At the PBEsol level, Pt₂Pd₂GeSi₃ (space group No. 6) (biaxially strained by -3% in the (001) plane) shows a density of states within about 0.2 eV of the Fermi energy of 0.282 states/eV per atom.
At the PBE level, C₅Si (space group No. 156) (under biaxial strain of +1.5% in the (0001) plane, other dimensions fixed) shows a CBM effective mass of 0.43 m₀.
At the revTPSS level, La₂MnFeSi₂ (space group No. 115) shows a density of states within about 0.2 eV of the Fermi energy of 0.908 states/eV per atom, a spin polarization around the Fermi energy of -51.46 % and a largest on-site spin moment of 2.120 Bohr magnetons.
At the PBEsol level, CsSnBr2I (space group Amm2) shows a V/N of 40.7 Å³ per atom.
At the r²SCAN level, a sheet of SnO (on the lattice of PbO) (remark: doubtful) shows a directionally averaged hole effective mass (harmonic mean) of 1.557 m₀.
At the PBEsol level, V2SeS (space group Pmmn) (+1.6% biaxial strain in the (010) plane, other dimensions held) shows an average nearest-neighbor distance ⟨d_NN⟩ of 2.361 Å, a distance from sulfur to the closest atom in its first coordination shell of 2.292 Å and a maximum distance from S to its first-shell neighbors of 2.332 Å.
According to PBEsol, Cu2AuIn (space group F-43m) has a V/N of 15.3 Å³ per atom.
In experiments on Ag3Sn (Pmmn), the volume is 18.49 Å³/atom (diffraction). According to PBEsol, ε-Ag₃Sn has a V/N of 18.2 Å³ per atom.
According to CHGNet 0.3.0 (machine-learned potential), LaSb₂ (space group No. 63) (biaxially strained by -0.5% in the (001) plane) (remark: doubtful: it relaxed to a cell whose proportions differ from the given one's by over 8%) has a total energy per atom referenced to zero strain of 0.249 meV per atom and an average in-plane stress (tensile positive) of -0.254 GPa.
According to PBEsol, CdHgSTe (space group No. 160) (under 0.5 GPa) has an a of 4.352 Å, a unit cell dimension c of 21.39 Å, a crystal density of 6.711 g/cm3, an average nearest-neighbor distance ⟨d_NN⟩ of 2.590 Å, a distance from mercury to the closest atom in its first coordination shell of 2.612 Å and a maximum distance from Hg to its first-shell neighbors of 2.798 Å.
According to PBE, Ni₆GeSi (space group No. 123) (-2% uniaxial strain parallel to [001]) has a mean transverse strain ε_trans of 0.726 %.
At the MACE-MPA-0+D3(BJ) (machine-learned potential) level, HfSn₃S₈ (space group No. 12) (biaxially strained by +0.5% in the (100) plane) shows a total energy per atom referenced to zero strain of 0.588 meV per atom and an average in-plane stress (tensile positive) of 0.845 GPa.